Calculated properties

1. L12 ZrIr3 (space group Pm-3m): PBEsol volume 15.2 Å3/atom [experiment: volume 15.29 Å³/atom (diffraction)]
2. BaNb2O6 (space group C2/m): r2SCAN volume 15.7 Å3/atom [experiment: BaNb2O6 (P21/c): volume 13.86 Å³/atom (diffraction)]
3. full-Heusler SnCo2Mn, ε_[110] = -3%, uniaxial: PBEsol volume 12.7 Å3/atom [experiment: unstrained SnCo2Mn (Fm-3m): volume 13.57 Å³/atom (diffraction)]
4. WCo3Si4 (space group R3): r2SCAN volume 11.8 Å3/atom
5. GaAuSSe (space group R3m): HSE06+D3(BJ) volume 22.8 Å3/atom
6. double perovskite Sr2AlTaO6 (space group Fm-3m), +1.2% uniaxial strain along [001]: PET-OMat-S (machine-learned potential) volume 12.2 Å3/atom
7. Au2Al2Se3S (space group Pm): HSE06+D3 volume 25.3 Å3/atom
8. NbTlNa2O4 (space group I-42m): PBEsol volume 16.3 Å3/atom
9. ScSH (space group P-6m2): r2SCAN volume 12.5 Å3/atom
10. Zr2Ge (space group I4/mcm): PET-MAD-S 1.6 (machine-learned potential) volume 20.2 Å3/atom
11. SnHfS2Se2 (space group Imm2): PET-OMAD-S (machine-learned potential) volume 24.2 Å3/atom
12. SBr (space group Aea2): r2SCAN+D3(BJ) (remark: doubtful: it relaxed to a cell whose proportions differ from the given one's by over 8%) volume 29.2 Å3/atom [experiment: volume 30.02 Å³/atom (diffraction)]